orthorhombic YSeI (Pmmn) by optB88-vdW -> volume 35.3 Å3/atom
orthorhombic Hg$_{2}$Mg$_{2}$STe$_{2}$Se (Amm2) by MS0 -> volume 29.8 Å3/atom
NO2 (Im-3), at 2 GPa by HSE06+D3 -> volume 11.7 Å3/atom [observed: NO2 (Im-3) at ambient pressure: volume 12.94 Å³/atom (100 K, diffraction)]
LaLuV2O8 (I-4m2), -0.5% biaxial strain in the (001) plane by r²SCAN+rVV10 -> volume 13.7 Å3/atom
monoclinic Rb$_{3}$LaBr$_{6}$ (C2/m) by optB88-vdW -> volume 42.3 Å3/atom
trigonal ScGaAlN$_{3}$ (P3m1), -1.5% biaxial strain in the (0001) plane by PET-MAD-S 1.6 (machine-learned potential) -> volume 9.4 Å3/atom
trigonal BeZn$_{2}$Te$_{3}$ (P3m1) by DFT-PBEsol -> volume 26.0 Å3/atom
monoclinic AlTe (C2/m) by PET-MAD-S 1.6+D3(BJ) (machine-learned potential) -> volume 31.6 Å3/atom
monoclinic Pt$_{6}$SiGe$_{3}$ (C2/m), +0.8% uniaxial strain along [100] by PET-OMAD-S (machine-learned potential) -> volume 15.6 Å3/atom
Al4NAs3 (Amm2) by HSEsol -> volume 18.8 Å3/atom
cubic TiIrRhCu (F$\bar{4}$3m) by HSE12s -> volume 13.5 Å3/atom
trigonal CrFe$_{2}$Ir$_{9}$ (P$\bar{3}$m1) by DFT-PBEsol -> volume 13.4 Å3/atom